Calculated properties

Crystal & Space group & Case & Theory & Remark & Result & experiment \\
\hline
MoPdS4 & P2_1/c & - & r2SCAN meta-GGA & - & calculated band gap 0.00 eV & - \\
Fr2TiH6 & P-3m1 & - & DFT (PBEsol) & - & elastic constant C13 8.07 GPa; elastic constant C33 14.78 GPa; elastic constant C44 10.09 GPa; Poisson's ratio (Hill average) 0.237; longitudinal speed of sound in a polycrystal 2.265 km/s; transverse speed of sound in a polycrystal 1.330 km/s & - \\
Rh2O3(II)-type Fe2O3 & - & +1% uniaxial strain along [100], other dimensions held & DFT (PBEsol) & - & net magnetic moment 0.40 μB/atom & unstrained Fe2O3 (maghemite (γ)): saturation moment per atom 0.472 μB (0 K) \\
NbTi2SiC4 & P3m1 & - & DFT (PBEsol) & - & volume 12.4 Å³/atom & - \\
Ti5Co4Al & P4/mmm & - & WC & doubtful & net magnetic moment 0.22 μB/atom & - \\
SnTe & Pnma & - & r²SCAN+rVV10 & - & calculated band gap 0.31 eV & SnTe (rock salt): band gap 0.18 eV (300 K, direct) \\
Ga7P6Sb & Cm & - & PET-OMAD-S (machine-learned potential) & - & shear modulus (Hill average) 40.82 GPa; Young's modulus (Hill average) 103.3 GPa; Poisson's ratio (Hill average) 0.265; Vickers hardness (empirical estimate) 6.163 GPa; longitudinal speed of sound in a polycrystal 5.341 km/s; transverse speed of sound in a polycrystal 3.020 km/s & - \\
C14H14N4O4 & P-1 & - & r²SCAN+rVV10 & - & calculated band gap 1.91 eV & - \\
Ti3Ru3IrPt2Sn3 & Imm2 & +0.75% uniaxial strain along [100] & MACE-MPA-0 (machine-learned potential) & - & volume 15.9 Å³/atom & - \\
MgCN2 & R-3m & -2% uniaxial strain along [0001] & GW (G0W0@PBE) & - & calculated smallest direct gap 6.446 eV & - \\
Au5Zn4Ge & P4/mmm & - & HSE06 hybrid DFT & - & density of states within about 0.2 eV of the Fermi level 0.193 states/eV per atom & - \\
VPd3 & Pm-3m & +1% biaxial strain in the (001) plane & rSCAN & doubtful: the cells may be in different spin or electronic states, so their differences needn't come from the stated change & net magnetic moment 0.36 μB/atom & - \\
CoAl2Si2 & C2/m & - & DFT (PBEsol) & - & formation energy -0.33 eV/atom & - \\
TaNbNi & Fmmm & - & HSE06 hybrid DFT & - & formation energy -0.17 eV/atom & - \\
LaPdIn2Si & I4mm & +1.8% shear strain between [001] and [100] & DFT (PBEsol) & - & density of states within about 0.2 eV of the Fermi level 0.295 states/eV per atom; energy relative to the unstrained cell 0.996 meV/atom; shear stress 0.814 GPa & - \\
CaPt2GaSi & P4/nmm & - & SOGGA & without LO-TO splitting & highest zone-center phonon frequency 392 cm-1 & - \\
MoWSi4 & P4/nmm & +2% biaxial strain in the (001) plane & r²SCAN+rVV10 & - & density of states within about 0.4 eV of the Fermi level 0.096 states/eV per atom & - \\
Ni3Ga & I4/mmm & - & r2SCAN meta-GGA & - & density of states within about 0.2 eV of the Fermi level 1.291 states/eV per atom; mean Fermi velocity 1.835 10⁵ m/s & - \\
BaSrCrSnO6 & F-43m & - & PBEsol+DMFT & - & calculated band gap 0.33 eV & - \\
BaSrPBr & R3m & - & PET-OMat-S (machine-learned potential) & - & volume 35.4 Å³/atom & - \\
LaMnSbO6 & P312 & -2% biaxial strain in the (0001) plane & mBEEF & - & largest spin moment on one atom 2.776 μB & - \\
MgV2S4 & Pnnm & - & PET-OMat-S (machine-learned potential) & - & lowest optical phonon at the zone centre (negative if imaginary) 66.40 cm⁻¹ & - \\
Ti8Ge & I4/mmm & on the lattice of Ti8Sn & DFT (PBEsol) & - & calculated band gap 0.00 eV & - \\
Rb2K2Zn2SnSi & Amm2 & - & HSE06 hybrid DFT & - & calculated smallest direct gap 1.001 eV & - \\
Au4AgCuAl2 & R-3m & - & EAM (force field) & - & volume 16.6 Å³/atom & - \\
GaS & R-3m & +2.4% uniaxial strain along [11-20], other dimensions held & r2SCAN meta-GGA & - & calculated band gap 1.88 eV & GaS (3-layer polytype, R-3m): band gap 2.55 eV (film, room-temperature photoluminescence) \\
α-CsPbI3 & Pm-3m & - & MACE-MPA-0 (machine-learned potential) & - & volume 52.7 Å³/atom & CsPbI3 (Pnma): volume 44.39 Å³/atom (293 K, diffraction) \\
Ni2In-type Mn2Sn & P63/mmc & no spin & r²SCAN-L & doubtful: it includes the strain energy of another functional's geometry & energy relative to the ferromagnetic start 886.2 meV per Mn atom & - \\
Nb5C4N & R-3m & at 2.5 GPa & r²SCAN+SOC & - & volume 11.1 Å³/atom & - \\
δ-VN & - & - & DFT (PBEsol) & - & density of states within about 0.2 eV of the Fermi level 0.791 states/eV per atom; mean Fermi velocity 4.595 10⁵ m/s & - \\
B2Al2NP3 & P3m1 & - & r2SCAN meta-GGA & - & volume 13.5 Å³/atom & - \\
Mn3WO6 & R-3 & - & r2SCAN meta-GGA & not the ground state & lattice constant a 8.867 Å; lattice constant c 10.44 Å; density 6.230 g/cm³; mean distance to the nearest neighbour 1.973 Å & a = 8.893, c = 10.478 Å (diffraction) \\